Calculated properties

Crystal & Symmetry & Case & Theory & Remark & Result & experiment \\
\hline
BeZn₃Te₄ & Cm & Cm configuration, 46% heteroatomic pairs & HSE06@PBE & - & theoretical bandgap energy 2.46 eV & - \\
w-indium nitride & - & -2% (101̄0) biaxial strain & MS2 & - & atomic volume 15.2 A^3/atom & unstrained InN (P63mc): volume = 15.39 Å³/atom (diffraction) \\
Ge₈Se₃Te₅ & Cm & +1.5% (001) biaxial strain & PET-OMAD-S (machine-learned potential) & - & E_strained − E_unstrained 2.004 meV atom⁻¹; mean biaxial stress (tension positive) 0.858 GPa & - \\
RbKO & P4/nmm & - & MACE-MPA-0 (machine-learned potential) & without LO-TO splitting & ω_max(Γ) 331 1/cm & - \\
ZnSiN₂ (zinc silicon nitride) & R3m & pressurized to 5 GPa & r2SCAN & - & dilatation ΔV/V -2.466 % & - \\
ScInGaN3 & P3m1 & - & PET-OMAD-S (machine-learned potential) & - & atomic volume 11.0 A^3/atom & - \\
CoNi₃Si₄ & Pm & - & PBEsol & - & minimum first-shell coordination distance d_min of Ni 2.251 angstrom; d_max from Ni to its first coordination shell 2.686 angstrom & - \\
InSbTe₃ & - & 2D sheet & PBE & doubtful & electron affinity χ 4.60 eV & - \\
Sr₃FeN₃ & P6₃/m & cell parameters taken from Ba₃FeN₃ & SCAN & - & net magnetic moment μ 0.00 μB/atom & - \\
RuFeS4 & P2/m & - & PBE & doubtful & harmonic mean of the directional hole effective masses 0.865 mₑ & - \\
Ta₂W₃VC₆ & Cm & - & r2SCAN & - & a-axis length 5.898 angstrom; b lattice parameter 5.650 angstrom; cell length c 7.802 angstrom; density ρ 13.48 g/cm³; ⟨d_NN⟩ 2.185 angstrom; conventional unit-cell parameter β 100.9 deg & - \\
K2NiF4-type Sr₂MnO₄ & - & - & HSE06 & not the ground state & net magnetic moment μ 0.43 μB/atom & - \\
Hg₂SSe & Amm2 & cell parameters taken from Pb₂SSe & LDA & doubtful & density of states N(E) averaged over approximately E_F ± 0.2 eV 0.309 states/eV per atom & - \\
CdZn4S5 & P3m1 & - & PBE & doubtful: it includes the strain energy of another functional's geometry & ΔE_f -0.76 eV/atom & - \\
Hf2S & P63/mmc & -2.4% biaxial strain in the (0001) plane & PBE & - & a-axis length 3.305 angstrom; cell length c 12.01 angstrom; density ρ 11.37 g/cm³; ⟨d_NN⟩ 2.625 angstrom; minimum first-shell coordination distance d_min of S 2.625 angstrom; d_max from S to its first coordination shell 2.625 angstrom & unstrained Hf2S (P63/mmc): a = 3.37, c = 11.79 Å (X-ray diffraction), density = 11 g/cm³ (x-ray) \\
CsNSe & Amm2 & - & PBEsol+D3(BJ) & - & density of states N(E) averaged over approximately E_F ± 0.2 eV 0.734 states/eV per atom; average Fermi velocity 3.676 10⁵ m/s & - \\